First-principles data

Compound	Symmetry	Case	Method	Remark	Result	measured
MgZnO2	R-3m	Ag substituting for Mg, 1 in 7	PBEsol	-	lattice constant a 3.033 Å; lattice constant c 14.73 Å; mean distance from the doped site to its 6 nearest neighbours 2.270 Å; change in volume per atom 2.500 %	-
MoSi2-type FeAl2	I4/mmm	Ag substituting for Fe, 11.1% Ag	PBEsol	-	lattice constant a 3.028 Å; lattice constant c 8.413 Å; mean distance from the doped site to its 8 nearest neighbours 2.573 Å; change in volume per atom 3.127 %	-
In3GaP4	P-43m	-	PBEsol	-	lattice constant a 5.767 Å; density 4.657 g/cm³; mean distance to the nearest neighbour 2.443 Å; mean distance from P to its 4 nearest neighbours 2.499 Å	-
SnSSe	P21/m	Al substituting for Sn, 12.5% Al	r²SCAN+D3(BJ)	-	lattice constant a 5.914 Å; lattice constant b 3.722 Å; lattice constant c 6.466 Å; mean distance from the doped site to its 6 nearest neighbours 2.522 Å; change in volume per atom -4.030 %	-
NaCrO2	C2/m	-	PBEsol	-	lattice constant a 5.045 Å; lattice constant b 2.981 Å; lattice constant c 5.593 Å	-
CoCuAs4	P-1	-	PBE	-	lattice constant a 3.605 Å; lattice constant b 5.168 Å; lattice constant c 6.059 Å; density 6.584 g/cm³; mean distance to the nearest neighbour 2.355 Å; shortest distance between two atoms 2.333 Å	-
FeCoNi	C2/m	-	LDA	-	lattice constant a 12.60 Å; lattice constant b 2.406 Å; lattice constant c 4.197 Å; density 9.600 g/cm³; mean distance to the nearest neighbour 2.406 Å; β of the conventional cell 109.4 °	-
LaCrGe3	P6_3/mmc	-	PBEsol	-	lattice constant a 6.129 Å; lattice constant c 5.657 Å; density 7.378 g/cm³; mean distance to the nearest neighbour 2.594 Å; mean distance from Cr to its 6 nearest neighbours 2.474 Å	a = 6.176, c = 5.745 Å (295 K, neutron powder diffraction)
Rh3Si2	P-3m1	point defect Fe_Rh (12-fold site), 1 in 18	r2SCAN	-	lattice constant a 3.965 Å; lattice constant c 5.037 Å; mean distance from the doped site to its 12 nearest neighbours 2.635 Å; change in volume per atom -0.505 %	-
PtAuIn4	R-3m	-	PBEsol	-	lattice constant a 4.547 Å; lattice constant c 22.33 Å	-
YSc2N3	P-3m1	-	LDA	-	lattice constant a 3.230 Å; lattice constant c 7.914 Å	-
In4Ga2Se5S	Cm	-	PBE+D3(BJ)	-	lattice constant a 20.35 Å; lattice constant b 3.908 Å; lattice constant c 8.434 Å; density 5.265 g/cm³; mean distance to the nearest neighbour 2.529 Å; β of the conventional cell 105.3 °	-
SrTiO3	P4/mbm	Cl substituting for O (site 2 of 2), 1 in 18	PBEsol	-	lattice constant a 5.508 Å; lattice constant c 4.067 Å; mean distance from the doped site to its 2 nearest neighbours 2.345 Å; change in volume per atom 4.347 %	-
ZrBeSi	P6_3/mmc	-	PBEsol	-	lattice constant a 3.720 Å; lattice constant c 7.131 Å	a = 3.722, c = 7.232 Å (B8_2)
Cs2FCl	R-3m	point defect Ba_Cs, under -1.2% of biaxial strain in the (0001) plane (on the ordered crystal's own axes), 1 in 14	PBEsol	-	lattice constant a 4.427 Å; lattice constant c 22.67 Å; mean distance from the doped site to its 6 nearest neighbours 2.845 Å; change in volume per atom -0.665 %	-
laitakarite (Bi4Se3)	R-3m	point defect Te_Se (6-fold site), under +0.8% of biaxial strain in the (0001) plane, 1 in 12	PBE+D3(BJ)	-	lattice constant a 4.310 Å; lattice constant c 39.42 Å; mean distance from the doped site to its 6 nearest neighbours 3.171 Å; change in volume per atom 0.840 %	-
S	P3_221	-	PBE+D3(BJ)	doubtful	lattice constant a 4.270 Å	-
Ga3AlP4	P-4m2	Sb substituting for P (next to 4 Ga), 1 in 16	r2SCAN	-	lattice constant a 3.894 Å; lattice constant c 10.98 Å; mean distance from the doped site to its 4 nearest neighbours 2.554 Å; change in volume per atom 2.269 %	-
HfZr2S6	P-3m1	-	r2SCAN	-	lattice constant a 4.701 Å; lattice constant c 9.151 Å; density 5.245 g/cm³; mean distance to the nearest neighbour 2.556 Å; shortest distance between two atoms 2.526 Å	-
In2AsSb	Pmn2_1	-	PBE	-	lattice constant a 4.542 Å; lattice constant b 9.099 Å; lattice constant c 6.380 Å; density 5.370 g/cm³; mean distance to the nearest neighbour 2.725 Å; mean distance from As to its 4 nearest neighbours 2.704 Å	-
ScAlN2	R-3m	Zn substituting for Al, 1 in 8	r2SCAN	-	lattice constant a 3.050 Å; lattice constant c 29.70 Å; mean distance from the doped site to its 6 nearest neighbours 2.180 Å; change in volume per atom 1.214 %	-
SnGe4Se2Te3	Cm	-	r2SCAN	-	lattice constant a 7.781 Å; lattice constant b 4.149 Å; lattice constant c 17.02 Å	-
SbSeI	Pnma	-	PBE+D3(BJ)	-	lattice constant a 8.627 Å; lattice constant b 4.110 Å; lattice constant c 10.39 Å	a = 8.708, b = 4.131, c = 10.422 Å (on the paper's own axes)
GaGeTe	R-3m	-	PBE+D3(BJ)	-	lattice constant a 4.068 Å; lattice constant c 34.64 Å; density 5.419 g/cm³; mean distance to the nearest neighbour 2.521 Å; mean spacing of the layers 11.54 Å	a = 4.05, c = 34.65 Å (rhombohedral), density 5.3 g/cm³ (rhombohedral, directly measured, below X-ray density)